Calculated properties

Formula, Space group, Functional, Atomic volume [A^3/atom], measured
Co₃Ga₄, C2/m, r2SCAN, 12.7, -
YScSn, P4/nmm, r2SCAN, 26.5, -
rutile HfO₂, P4₂/mnm, HSE06, 12.6, HfO2 (P21/c): volume 11.53 Å³/atom (diffraction)
Mo₃VS₂Se₆, Pm, LDA, 18.7, -